Simulation summary

In4Sb2Se9 (space group Cm); PET-OMAD-S+D3(BJ) (machine-learned potential); atomic volume: 23.9 Å3/atom
Ta2O5 (space group C2/m), -1.5% biaxial strain in the (010) plane; SevenNet-l3i5 (machine-learned potential); atomic volume: 18.3 Å3/atom [experiment: unstrained Ta2O5 (Pmmm): volume 12.73 Å³/atom (diffraction)]
C2H8ClN5O (space group P-1); r²SCAN+D3(BJ); atomic volume: 9.4 Å3/atom [experiment: volume 9.67 Å³/atom (120 K, diffraction)]
SrScSb (space group I4/mmm); SevenNet-l3i5 (machine-learned potential); atomic volume: 30.3 Å3/atom
alpha-carbon monoxide (space group P213); r²SCAN+D3(BJ); atomic volume: 19.9 Å3/atom
CSe2 (carbon diselenide) (space group Pa-3), at a pressure of 0.5 GPa; LDA; atomic volume: 24.6 Å3/atom
LuPo (lutetium polonide) (space group P63/mmc); HSE06; atomic volume: 30.4 Å3/atom [experiment: LuPo (Fm-3m): volume 29.20 Å³/atom (diffraction)]
Ga2TeSe (space group P63mc), biaxial ε_∥ = -1.6%, (0001) plane; rev-vdW-DF2; atomic volume: 27.3 Å3/atom